Simulation summary

| compound | space group | theory | volume [Å³ per atom] | measured |
|---|---|---|---|---|
| RhCrTi2 | P4/mmm | r²SCAN | 14.4 | - |
| NiCo | P-6m2 | r²SCAN | 10.6 | - |
| PaFrO3 | Pm-3m | r²SCAN | 17.7 | - |
| PtPdHf | I4mm | r²SCAN | 17.0 | - |
| SrBa4 | I4/m | r²SCAN | 65.1 | - |
| Bi2AsSe | P2/c | r²SCAN+rVV10 | 27.4 | - |
| AlInZn3Se6 | R3 | r²SCAN+rVV10 | 24.3 | - |
| La5MgZn6 | Immm | r²SCAN | 25.0 | - |
| V4Ta2C3S3 | C2/c | r²SCAN | 12.4 | - |
| Au3SnSb3 | P-1 | r²SCAN+rVV10 | 25.5 | - |
| PaSn2Br8 | C2/m | r²SCAN+rVV10 | 35.2 | - |
| RuMg2La2 | I4/mmm | r²SCAN | 26.4 | - |
| Na3Dy2B3O9 | Amm2 | r²SCAN | 11.0 | - |
| ReTeSCl4 | I-4 | r²SCAN+rVV10 | 27.3 | - |
| Au5MnY3 | R-3 | r²SCAN | 21.1 | volume 20.97 Å³/atom (293 K, diffraction) |
| PdNiBa2N | P4/mmm | r²SCAN | 23.0 | - |